Calculated properties

Measurements on Sc(IO3)3 (P63) find a band gap of 4.52 eV (UV-vis-NIR optical absorption edge). According to r²SCAN+rVV10, Sc(IO3)3 in R-3 has a calculated energy gap of 4.25 eV.
According to r²SCAN+rVV10, TlBiSeI2 in P21/m has a total magnetic moment per atom of 0.00 μ_B/atom.
At the r²SCAN+U level, Na₅Co₂F₁₂ in R3, rhombohedral shows a mass per unit volume of 3.06 g cm⁻³ and an energy relative to competing phases of 18 meV/atom.
At the GGA-PBE level, AuWS2 in P63/mmc shows a V/N of 21.1 Å3/atom.
According to r²SCAN, Cs2PbSn in Pmmn has a mass per unit volume of 4.88 g cm⁻³, an energy relative to competing phases of 17 meV/atom and a cohesive energy E_c of 2.26 eV atom⁻¹.
According to r²SCAN+U, Mg₄Co₂GeO₈ in I4/mmm, tetragonal has a mass per unit volume of 4.60 g cm⁻³ and an energy relative to competing phases of 8 meV/atom.
At the r²SCAN level, NaSiON in Pca2₁, orthorhombic shows a V/N of 11.5 Å3/atom.
According to r²SCANh, Rb₄Ra₂SnAs₄ in Cc, monoclinic has a calculated lowest direct bandgap of 1.09 eV, a calculated band gap with SOC of 1.07 eV and a mass per unit volume of 4.74 g cm⁻³.
At the GGA-PBE level, Ta₅ReRu₂Os₂ in R3̄m, rhombohedral (without spin polarization) shows an E_f of -0.30 eV atom⁻¹.
According to r²SCAN+U, FeF₄ in P2₁/c, monoclinic (element: Li) has an average Li intercalation voltage of 6.51 V and a Li intercalation capacity of 193 mAh/g.
According to DD-r²SCANH with spin-orbit coupling, YIn₃Cl₆ in P2₁/c, monoclinic has a minimum direct energy gap less the fundamental gap with the dielectric-dependent hybrid DD-r²SCANH of 0.17 eV.
At the HSE level, KTaF₆ in F4̄3m, cubic shows a calculated lowest direct bandgap of 8.65 eV.
At the HSE level, CsAu₃Se₂ in P3̄m1, trigonal shows an E_f of -0.56 eV atom⁻¹.
According to r²SCAN, LiMn₂F₆ in C2/c, monoclinic has a total magnetic moment per atom of 0.00 μ_B/atom.
According to r²SCAN, LaGaAl in P6̄m2, hexagonal has a total magnetic moment per atom of 0.00 μ_B/atom.
At the r²SCAN level, Ra₂GaPaO₆ in Fm3̄m, cubic shows a calculated energy gap of 3.46 eV.
At the HSE level, Mg₃BeSe₄ in I4̄2m, tetragonal shows a total magnetic moment per atom of 0.00 μ_B/atom.
According to r²SCAN, GdZnCl₅ in P4/n, tetragonal has a calculated lowest direct bandgap of 3.83 eV.
At the r²SCAN level, SiB₄O₅N₂ in Imm2, orthorhombic shows an E_f of -2.12 eV atom⁻¹.
According to HSEsol, NaY₂InTe₄ in C2/m, monoclinic has a calculated lowest direct bandgap of 1.44 eV and a mass per unit volume of 5.38 g cm⁻³.
According to r²SCAN+U, NaNiRuO4 in P-1 has an energy relative to competing phases of 31 meV/atom.
According to HSE, zircon-type LuCrO₄ has a bandgap calculated with the HSE06 hybrid functional of 1.89 eV.
At the r²SCAN level, double perovskite Ba2ScTaO6 in Fm-3m shows a shear modulus G of 102.9 GPa and an elastic modulus of 255 GPa.
At the r²SCAN+U level, CuCoF₆ in C2/m, monoclinic shows an E_f of -1.89 eV atom⁻¹.
At the r²SCAN+rVV10 level, Rb₂PdBi₂ in Cmcm, orthorhombic shows a shear modulus G of 10 GPa and an elastic modulus of 24 GPa.
At the r²SCAN+U level, NaLaCoO₃ in P4/mmm, tetragonal shows an E_f of -2.29 eV atom⁻¹.
Measurements on LuOCl (phase not stated) find a formation enthalpy of -227 kcal/mol (298 K). At the r²SCAN level, LuOCl in P2₁3, cubic shows an E_f of -3.26 eV atom⁻¹.
According to r²SCAN, Ba₂(O₂)F₂ in I4/mmm, tetragonal has a V/N of 17.6 Å3/atom.
At the r²SCANh level, La2NTeF in Cmme shows a calculated energy gap of 2.87 eV.
According to rev-vdW-DF2, YHF2 in P63/mmc has a total magnetic moment per atom of 0.00 μ_B/atom.
According to r²SCAN+U, Li₃Mn₂In₃O₈ in C222, orthorhombic has a V/N of 10.9 Å3/atom.
According to GGA-PBE, Pb₂CdF₆ in P2₁/c, monoclinic has a V/N of 17.1 Å3/atom.